DFT results

| compound | space group | system | method | volume [Å³/atom] | expt. |
|---|---|---|---|---|---|
| Hf3N4 | I-43d, #220 | - | PW91 | 16 | - |
| MoRe6Co | P-6m2, #187 | - | GGA-PBEsol | 14 | - |
| ordered W0.25Mo0.75SeTe | Imm2, #44 | - | rVV10 | 24 | - |
| ordered Sn0.5Si0.5O2 | Cmmm, #65 | (010) plane strained biaxially by -1% | rigid-ion Morse (force field) | 10 | - |
| CuSnO2 | P4mm, #99 | - | DFT-LDA | 15 | - |
| YAlN2 | R-3m, #166 | - | PET-MAD-S 1.6 (machine-learned potential) | 11 | - |
| TaNbN2 | Pm | -1% biaxial strain in the (001) plane | GGA-PBE | 11 | - |
| ordered Hf0.5Zr0.5TiN | P2_1, #4 | (010) plane strained biaxially by -1.2% | GGA-PBE | 14 | - |
| ordered Sn0.25Ge0.75S0.25Se0.75 | Pm, #6 | +3% [001] uniaxial strain | DFT-LDA | 22 | - |
| GaAlO3 | R3c, #161 | (0001) plane strained biaxially by -1% | GGA-PBE | 9 | - |
| CsCl-type NbRu | - | - | GGA-PBE | 16 | volume = 16.14 Å³/atom (diffraction) |
| InBNP | P3m1, #156 | under 12 GPa pressure | GGA-PBEsol | 13 | - |
| alpha-MnTe | P6_3/mmc, #194 | spin polarisation off | GGA-PBE | 18 | MnTe (P63/mmc): volume = 25.70 Å³/atom (300 K, diffraction) |
| MgSn2ZnO4 | P4mm | - | r²SCAN+D3(BJ) | 14 | - |
| ordered NiHf0.5Ti0.5O3 | R3, #146 | (0001) plane strained biaxially by +1.6% | r²SCAN | 11 | - |
| AuTe2Cl | Cmcm, #63 | - | r²SCAN+D3(BJ) | 27 | volume = 26.16 Å³/atom (diffraction) |
| LuAlO3 | R32, #155 | - | GGA-PBE | 11 | - |
| MoAg | Cmmm, #65 | +1.2% [100] uniaxial strain | MACE-MPA-0 (machine-learned potential) | 17 | - |
| NbCrN | P4/nmm | - | PET-MAD-S 1.6 (machine-learned potential) | 11 | volume = 11.36 Å³/atom (diffraction) |
| AlSbSeTe2 | R3m, #160 | - | DFT-LDA | 27 | - |
| Pb | Fm-3m | - | GGA-PBEsol | 30 | volume = 30.32 Å³/atom (diffraction) |
| CdZnO2 | P-4m2 | - | PET-OMat-S (machine-learned potential) | 15 | - |
| CoAg | P4mm | - | MACE-MPA-0 (machine-learned potential) | 15 | - |
| Si4GeC2Sn | Pm | +4.5% biaxial strain in the (100) plane | optB88-vdW | 18 | - |